Calculated properties

With r2SCAN with spin-orbit coupling, we obtain for GaSrGeH (P3m1) a r²SCAN band gap including spin–orbit coupling of 0.73 eV. In experiments on Cu2HgI4 (I-42m), the band gap is 1.96 eV (film, optical measurement). With r2SCAN with spin-orbit coupling, we obtain for β-copper mercury iodide a r²SCAN band gap including spin–orbit coupling of 0.87 eV. With r2SCAN with spin-orbit coupling, we obtain for Bi₂LuS₄Cl (C2/m) a r²SCAN band gap including spin–orbit coupling of 1.53 eV. Experimentally, W0.5Mo0.5Se2 (monolayer, P63/mmc) has an optical gap of 1.63 eV (monolayer, 12 K, photoluminescence). Calculations on ordered W₀.₅Mo₀.₅Se₂ (P6̄m2) with r2SCAN with spin-orbit coupling yield a r²SCAN band gap including spin–orbit coupling of 1.05 eV. Calculations on LiAgSn2Te3 (R3m) with r2SCAN with spin-orbit coupling yield a r²SCAN band gap including spin–orbit coupling of 0.52 eV. Calculations on InBaKBr₄ (I2₁2₁2₁) with r2SCAN with spin-orbit coupling yield a r²SCAN band gap including spin–orbit coupling of 3.50 eV.